{"compound": "Co2VSi", "space_group": "P4/mmm", "method": "DFT (r2SCAN)", "volume [Å³/atom]": 11}
{"compound": "shandite-type Pb2Rh3S2", "method": "DFT (r2SCAN)", "volume [Å³/atom]": 19}
{"compound": "Bi2PdMg6", "space_group": "P-62m", "method": "DFT (r2SCAN)", "volume [Å³/atom]": 23}
{"compound": "Al7Ga4Sr3", "space_group": "C2/m", "method": "DFT (r2SCAN)", "volume [Å³/atom]": 21}
{"compound": "LiBa2PaS5", "space_group": "Cmc21", "method": "r2SCAN+rVV10", "volume [Å³/atom]": 26}
{"compound": "C16H12O11U", "space_group": "P-1", "method": "r2SCAN+rVV10", "volume [Å³/atom]": 10, "measured": "volume = 11.10 Å³/atom (296 K, diffraction)"}
{"compound": "TlRbO", "space_group": "C2/m", "method": "r2SCAN+rVV10", "volume [Å³/atom]": 25}
{"compound": "RbAlTi2O6", "space_group": "C2/c", "method": "DFT (r2SCAN)", "volume [Å³/atom]": 15}
{"compound": "ScHfPdAu", "space_group": "F-43m", "method": "DFT (r2SCAN)", "volume [Å³/atom]": 19}
{"compound": "MnNiCuO4", "space_group": "Imma", "method": "r2SCAN+U", "volume [Å³/atom]": 10}
{"compound": "Mn6O7F5", "space_group": "P1", "method": "r2SCAN+U", "volume [Å³/atom]": 11}
{"compound": "Sn4Na15", "space_group": "I-43d", "method": "DFT (r2SCAN)", "volume [Å³/atom]": 29, "measured": "volume = 29.85 Å³/atom (diffraction)"}
{"compound": "C19H15FeNO3", "space_group": "P-1", "method": "r2SCAN+rVV10", "volume [Å³/atom]": 9}
{"compound": "Mn2AtBr3", "space_group": "P-3m1", "method": "r2SCAN+U+rVV10", "volume [Å³/atom]": 30}
{"compound": "Pt5MnTi4", "space_group": "Pmmm", "method": "DFT (r2SCAN)", "volume [Å³/atom]": 15}
{"compound": "Rb2ThS4H2", "space_group": "C2/m", "method": "r2SCAN+rVV10", "volume [Å³/atom]": 26}
{"compound": "Co2Fe", "space_group": "I4/mmm", "method": "DFT (r2SCAN)", "volume [Å³/atom]": 11}
{"compound": "AlIn2MnSe6", "space_group": "C2/c", "method": "r2SCAN+rVV10", "volume [Å³/atom]": 24}
{"compound": "AlZn2Sc", "space_group": "P4/mmm", "method": "DFT (r2SCAN)", "volume [Å³/atom]": 17}
{"compound": "Sn5MnCl12", "space_group": "C2/m", "method": "r2SCAN+U+rVV10", "volume [Å³/atom]": 28}
{"compound": "Pa2SeBr8", "space_group": "C2/m", "method": "r2SCAN+rVV10", "volume [Å³/atom]": 40}
{"compound": "InPd6V", "space_group": "P4/mmm", "method": "DFT (r2SCAN)", "volume [Å³/atom]": 15}
{"compound": "Rh2Ir7Pt", "space_group": "P-1", "method": "DFT (r2SCAN)", "volume [Å³/atom]": 14}
{"compound": "C3H8AgN5O2", "space_group": "P21", "method": "r2SCAN+rVV10", "volume [Å³/atom]": 9, "measured": "volume = 10.47 Å³/atom (296 K, diffraction)"}